Computed values

With r²SCAN, we obtain for Cu at the Ag position (site 2 of 2) in silver tin selenide Ag3SnSe4 (space group No. 121) (1/12 substitution) a unit-cell parameter a of 5.986 angstrom, a unit cell dimension c of 11.94 angstrom, a doped-site bond distance d_avg, averaged over the 4 nearest neighbours of 2.400 angstrom and a change in average atomic volume of -1.664 %. Calculations on Ag5Cu4 (space group P31m) with r²SCAN yield a unit-cell parameter a of 4.836 angstrom and a unit cell dimension c of 6.607 angstrom. With r²SCAN, we obtain for Hf at the Fe position in L12 FeNi3 (space group No. 221) (1/8 substitution) a unit-cell parameter a of 3.541 angstrom, a doped-site bond distance d_avg, averaged over the 12 nearest neighbours of 2.575 angstrom and a change in average atomic volume of 2.350 %. Calculations on KMgAsO4 (space group C2) with HSE yield a unit-cell parameter a of 5.591 angstrom, a unit cell dimension c of 7.957 angstrom, a calculated density of 2.701 g/cm^3, a mean distance to the closest neighbouring atom of 1.875 angstrom and an average bond length from Mg to its 4 closest atoms of 1.946 angstrom. With r2SCAN+D3(BJ), we obtain for Y at the W position in tungstenite (WS2) (space group No. 194) (1/8 substitution) a unit-cell parameter a of 3.250 angstrom, a unit cell dimension c of 12.29 angstrom, a doped-site bond distance d_avg, averaged over the 6 nearest neighbours of 2.577 angstrom and a change in average atomic volume of 4.200 %. Calculations on Mn at the Y position in hexagonal Y2O3 (space group No. 164) (1/12 substitution) with r²SCAN yield a unit-cell parameter a of 3.642 angstrom, a unit cell dimension c of 5.870 angstrom, a doped-site bond distance d_avg, averaged over the 7 nearest neighbours of 2.429 angstrom and a change in average atomic volume of -0.417 %. Calculations on Al2PAs (space group Pmm2) with r²SCAN yield a unit-cell parameter a of 3.944 angstrom, a lattice constant b of 3.944 angstrom and a unit cell dimension c of 16.73 angstrom. With r²SCAN, we obtain for In at the Al position in Sc-Pd-Al compound Sc2Pd3Al (space group No. 164) (1/8 substitution) a unit-cell parameter a of 4.558 angstrom, a unit cell dimension c of 11.16 angstrom, a doped-site bond distance d_avg, averaged over the 8 nearest neighbours of 2.877 angstrom and a change in average atomic volume of 0.757 %. With HSE, we obtain for Fe at the B position in w-BN (space group No. 186) (1/36 substitution) a unit-cell parameter a of 2.556 angstrom, a unit cell dimension c of 4.223 angstrom, a doped-site bond distance d_avg, averaged over the 4 nearest neighbours of 1.812 angstrom and a change in average atomic volume of 2.493 %. Calculations on Zn2Pb3S2Te3 (space group No. 8) with HSE yield a unit-cell parameter a of 17.42 angstrom, a lattice constant b of 4.127 angstrom and a unit cell dimension c of 11.17 angstrom. With r²SCAN, we obtain for Hg substituting for Ag in a sheet of AgAuCl4 (1 in 6) a unit-cell parameter a of 4.123 angstrom, a lattice constant b of 13.15 angstrom, a geometric thickness (center to center of the outermost atoms) of 3.107 angstrom, a doped-site bond distance d_avg, averaged over the 4 nearest neighbours of 2.650 angstrom and a relative change in area per atom of -0.122 %. Calculations on the Mo-Ni-Cu compound MoNiCu2 (space group No. 99) with r²SCAN yield a unit-cell parameter a of 2.593 angstrom, a unit cell dimension c of 7.261 angstrom, a calculated density of 9.580 g/cm^3, a mean distance to the closest neighbouring atom of 2.516 angstrom and a shortest nearest-neighbor distance of 2.481 angstrom. With HSE, we obtain for delafossite GaAgO2 (space group No. 166) a unit-cell parameter a of 2.997 angstrom and a unit cell dimension c of 18.56 angstrom. In the lab, it shows a = 2.989, c = 18.534 Å (3-layer polytype, powder). Calculations on the Rh-Pt-Cu compound RhPtCu2 (space group No. 8) with r²SCAN yield a unit-cell parameter a of 4.631 angstrom, a lattice constant b of 2.672 angstrom and a unit cell dimension c of 8.715 angstrom. Calculations on Sn3HgSbAs (space group No. 11) with r²SCAN yield a unit-cell parameter a of 8.789 angstrom, a lattice constant b of 4.115 angstrom, a unit cell dimension c of 8.949 angstrom, a calculated density of 7.739 g/cm^3, a mean distance to the closest neighbouring atom of 2.898 angstrom and a ∠(a, c) of the conventional cell of 92.76 deg. Calculations on Ge at the Mo position (site 1 of 2) in δ-MoN (space group No. 186) (1/16 substitution) with r²SCAN yield a unit-cell parameter a of 5.748 angstrom, a unit cell dimension c of 5.692 angstrom and a change in average atomic volume of 1.335 %.